Computed values

With DFT-PBEsol, we obtain for Cd2 Hg1 Ni6 Pb3 in P-6m2, no. 187 (remark: doubtful: it includes the strain energy of another functional's geometry) a ΔH<sub>f</sub> of 0.02 eV atom⁻¹.

With DFT-PBE, we obtain for ZrTiSi2 in Pmc21 (remark: doubtful: it includes the strain energy of another functional's geometry) a ΔH<sub>f</sub> of -0.83 eV atom⁻¹.

Calculations on Ag1 Sc1 Sn1 in P-62m, no. 189 with DFT-r2SCAN (remark: doubtful: it includes the strain energy of another functional's geometry) yield a ΔH<sub>f</sub> of -0.50 eV atom⁻¹.

With optB88-vdW, we obtain for a two-dimensional (2D) nanosheet of S7 Se3 Sn5 in Cm, no. 8 (1-layer slab) (remark: doubtful: it includes the strain energy of another functional's geometry) a ΔH<sub>f</sub> of -0.30 eV atom⁻¹.

With PET-OMat-S (machine-learned potential), we obtain for Ge1 Mn2 Si1 in P2<sub>1</sub>, no. 4 a ΔH<sub>f</sub> of -0.28 eV atom⁻¹.

With MACE-MPA-0 (machine-learned potential), we obtain for Ge1 Ni2 Si1 in P2<sub>1</sub>, no. 4 a ΔH<sub>f</sub> of -0.31 eV atom⁻¹.

With PET-MAD-S 1.6 (machine-learned potential), we obtain for LiAgCl2 in Pmmn a ΔH<sub>f</sub> of -1.35 eV atom⁻¹.

With DFT-PBEsol, we obtain for Mg3 S4 Zn1 in P-6m2, no. 187 a ΔH<sub>f</sub> of -1.20 eV atom⁻¹.

With vdW-DF2, we obtain for SnPbSeTe in I-4m2 (remark: doubtful: it includes the strain energy of another functional's geometry) a ΔH<sub>f</sub> of -0.27 eV atom⁻¹.

With DFT-PBE, we obtain for CaF2-type PtAl<sub>2</sub> (remark: doubtful: it includes the strain energy of another functional's geometry) a ΔH<sub>f</sub> of -0.89 eV atom⁻¹. Experiment gives it a formation enthalpy of -252 kJ/mol (quoted from the de Boer and Pretorius compilations).

Calculations on zinc-blende GaN in F-43m with DFT-r2SCAN yield a ΔH<sub>f</sub> of -0.65 eV atom⁻¹. In experiments on GaN (P63mc), the formation enthalpy is -160 kJ/mol (298 K, thermochemical tables).

Calculations on Mo1 Si4 W1 in Cmmm, no. 65 with optB88-vdW (remark: doubtful: it includes the strain energy of another functional's geometry) yield a ΔH<sub>f</sub> of -0.26 eV atom⁻¹.

With r²SCAN+rVV10, we obtain for a two-dimensional (2D) nanosheet of Ge1 Se6 Sn2 in C2/m, no. 12 (1-layer slab) (remark: doubtful: it includes the strain energy of another functional's geometry) a ΔH<sub>f</sub> of -0.27 eV atom⁻¹.

Calculations on C2 Ge5 Si3 in Cm, no. 8 with DFT-PBE yield a ΔH<sub>f</sub> of 0.34 eV atom⁻¹.

Calculations on Hg4 S2 Se1 Te1 in Pm, no. 6 with MACE-MPA-0 (machine-learned potential) yield a ΔH<sub>f</sub> of -0.15 eV atom⁻¹.

Calculations on Co1 Cu1 in P-3m1, no. 164 with MACE-MPA-0 (machine-learned potential) yield a ΔH<sub>f</sub> of 0.04 eV atom⁻¹.

Calculations on Mg6SnZnO8 in C2/m with DFT-PBE yield a ΔH<sub>f</sub> of -2.20 eV atom⁻¹.

Calculations on As1 Co2 Sb1 in Cm, no. 8 with SevenNet-0 (machine-learned potential) yield a ΔH<sub>f</sub> of -0.24 eV atom⁻¹.

With PBE+D3(BJ), we obtain for a two-dimensional (2D) nanosheet of Pt3 Se4 Te2 in P3m1, no. 156 (1-layer slab) a ΔH<sub>f</sub> of -0.30 eV atom⁻¹.

With DFT-PBE, we obtain for Cd5SeTe4 in R3m (remark: doubtful: it includes the strain energy of another functional's geometry) a ΔH<sub>f</sub> of -0.41 eV atom⁻¹.

Calculations on a two-dimensional (2D) nanosheet of Bi1 Sb3 Se3 Te3 in Cm, no. 8 (1-layer slab) with PBE+D3(BJ) yield a ΔH<sub>f</sub> of -0.16 eV atom⁻¹.

With DFT-PBE, we obtain for TaSe4 in P4/mcc a ΔH<sub>f</sub> of -0.50 eV atom⁻¹.

Calculations on Mo3 Ta2 in Fmmm, no. 69 with DFT-r2SCAN (remark: doubtful: it includes the strain energy of another functional's geometry) yield a ΔH<sub>f</sub> of -0.06 eV atom⁻¹.

With rSCAN, we obtain for HgZnSSe in P3m1 (remark: doubtful: it includes the strain energy of another functional's geometry) a ΔH<sub>f</sub> of -0.54 eV atom⁻¹.

With WC, we obtain for Bi1 Na1 Y1 in I4/mmm, no. 139 (remark: doubtful: it includes the strain energy of another functional's geometry) a ΔH<sub>f</sub> of -0.62 eV atom⁻¹.

With DFT-PBE, we obtain for Ge3 S1 Se2 Sn2 Te2 in Cm, no. 8 (remark: doubtful: it includes the strain energy of another functional's geometry) a ΔH<sub>f</sub> of -0.21 eV atom⁻¹.

Calculations on Co2Ag2SiGe3 in Pm with r²SCAN+rVV10 (remark: doubtful: it includes the strain energy of another functional's geometry) yield a ΔH<sub>f</sub> of 0.06 eV atom⁻¹.

Calculations on Hf1 O4 Ti1 in P2<sub>1</sub>, no. 4 with DFT-PBEsol yield a ΔH<sub>f</sub> of -3.39 eV atom⁻¹. Experimentally, Hf1 O4 Ti1 (orthorhombic alpha-PbO2 type, disordered, Pbcn) has a formation enthalpy of -2034 kJ/mol (powder, 298 K, oxide-melt solution calorimetry with tabulated oxide enthalpies).

Calculations on a two-dimensional (2D) nanosheet of S1 Se3 Sn1 Ti1 in Cm, no. 8 (1-layer slab) with PBE+D3(BJ) yield a ΔH<sub>f</sub> of -0.65 eV atom⁻¹.

With DFT-PBE, we obtain for Cr1 Li2 O3 in Cc, no. 9 a ΔH<sub>f</sub> of -2.02 eV atom⁻¹.

With DFT-PBEsol, we obtain for Ag2 Ni1 Sn1 in P4/nmm, no. 129 a ΔH<sub>f</sub> of -0.06 eV atom⁻¹.

With SevenNet-l3i5 (machine-learned potential), we obtain for Ba1 I2 Li4 Se2 in P4/mmm, no. 123 a ΔH<sub>f</sub> of -1.37 eV atom⁻¹.